Calculated properties

| formula | symmetry | system | method | remark | result | measured |
|---|---|---|---|---|---|---|
| In2PbF4 | - | sheet | DFT (PBEsol) | - | ionization energy 5.29 eV | - |
| Mg$_2$Hg$_4$Se$_5$S | P1, #1 | - | HSE06 hybrid DFT | - | calculated band gap 0.95 eV | - |
| beta-TeO$_3$ | - | Ca$_{Te}$, 1 of 8 replaced | HSE06 hybrid DFT | - | calculated widest gap near the Fermi level 0.952 eV; calculated gap between filled and empty levels 0.000 eV; net spin moment of the cell 4 μB; largest spin moment on one atom 0.513 μB | undoped TeO3 (VF3-type rhombohedral (phase I, beta-TeO3), R-3c): band gap = 3.25 eV (powder) |
| BaHfAs$_2$ | P6$_3$/mmc, #194 | V$_{Hf}^{0}$, 32-atom supercell, elemental reference states | r2SCAN meta-GGA | - | formation energy 5.98 eV | - |
| MgCd$_7$Se$_4$Te$_4$ | Cm, #8 | closely spaced dopants | PET-OMAD-S (machine-learned potential) | doubtful: the cells may differ in a second way, such as a distortion that only some of them made, so their differences needn't come from the stated change | interaction energy of the pair (negative for attraction) -0.252 eV | - |
| KCN$_5$O$_2$ | Cc, #9 | - | r2SCAN meta-GGA | - | volume 13.8 Å³/atom | - |
| Sb4Se3Te3 | Cm | sheet, 2 layers | r2SCAN+rVV10 | doubtful | electron affinity 4.72 eV | - |
| Ga$_2$S$_2$Se | C2/m, #12 | - | DFT-LDA | - | density of states within about 0.4 eV of the Fermi level 0.234 states/eV per atom | - |
| K4AuCl3 | Pm-3m | Se substituting for Cl, 1 in 12 | HSE06 hybrid DFT | - | calculated widest gap near the Fermi level 2.767 eV; calculated gap between filled and empty levels 1.401 eV; net spin moment of the cell 1 μB; largest spin moment on one atom 0.506 μB | - |
| ilmenite NiTiO3 | R-3 | Rh substituting for Ti, 1 in 8 | HSE06 hybrid DFT | not the ground state; doubtful: it includes the strain energy of another functional's geometry | substitution energy 7.99 eV | - |
| Ti$_3$Ag$_3$S$_8$ | R-3m, #166 | V$_{S}^{0}$ (next to 1 Ag and 3 Ti), calculated in a cell of 28 atoms | r2SCAN meta-GGA | - | mean outward shift of the defect site's first shell of neighbours 0.365 Å; largest shift of a host atom 0.655 Å | - |
| LaCo$_2$Ga$_5$(100) surface | Immm, #71 | 9.9 Å thick layer | r2SCAN meta-GGA | - | density of states within about 0.2 eV of the Fermi level 0.610 states/eV per atom | - |
| Mg$_7$YZn$_5$ | Cm, #8 | V$_{Mg}^{0}$ (next to 6 Mg, 2 Y and 4 Zn), calculated in a cell of 26 atoms | DFT (PBEsol) | - | density of states within about 0.4 eV of the Fermi level 0.401 states/eV per atom | - |
| AuGa$_2$Se$_4$ | P-42m, #111 | V$_{Au}^{0}$, 28-atom supercell, elemental reference states | r2SCAN meta-GGA | - | formation energy -0.43 eV | - |
| TaNbWVS$_8$ | Pmm2, #25 | - | HSE06+D3(BJ) | - | calculated band gap 0.00 eV | - |
| Sc$_2$CrPt$_9$ | P4/mmm, #123 | Ta$_{Sc}$, 1 of 4 replaced | r2SCAN meta-GGA | - | substitution energy 1.01 eV | - |
| Zn$_4$SeTe$_3$ | P-43m, #215 | - | HSE06 hybrid DFT | - | calculated widest gap near the Fermi level 2.025 eV; calculated gap between filled and empty levels 2.025 eV | - |
| NaO(110) surface | Cmce, #64 | 6.4 Å thick layer | DFT (PBEsol) | - | ionization energy 3.16 eV | - |
| AgCu$_6$Ge | Amm2, #38 | - | r2SCAN meta-GGA | - | density of states within about 0.4 eV of the Fermi level 0.263 states/eV per atom | - |
| Hf2Ta2GaSi | C2 | - | PET-OMat-S (machine-learned potential) | - | elastic Debye temperature 336.5 K | - |
| BaBrI | P-62m, #189 | - | AM05 | - | hole mass (harmonic mean over directions) 0.863 m_e; shear modulus (Hill average) 13.64 GPa; Young's modulus (Hill average) 35.18 GPa; elastic constant C11 45.43 GPa; elastic constant C12 18.58 GPa; elastic constant C13 20.86 GPa | - |
| anticotunnite Li$_2$O(010) surface | - | 9.3 Å thick layer | r2SCAN meta-GGA | - | ionization energy 3.96 eV | - |
| CaAuBiSe3 | P21/m | (001) surface, 9.5 Å film | HSEsol | - | ionization energy 5.65 eV | - |
| MnCu$_2$Ga | P4/mmm, #123 | Cu$_{Ga}^{0}$, calculated in a cell of 32 atoms | DFT-LDA | - | density of states within about 0.4 eV of the Fermi level 0.526 states/eV per atom; spin polarisation near the Fermi level -4.11 %; net spin moment of the cell 0.914 μB; largest spin moment on one atom 3.198 μB | - |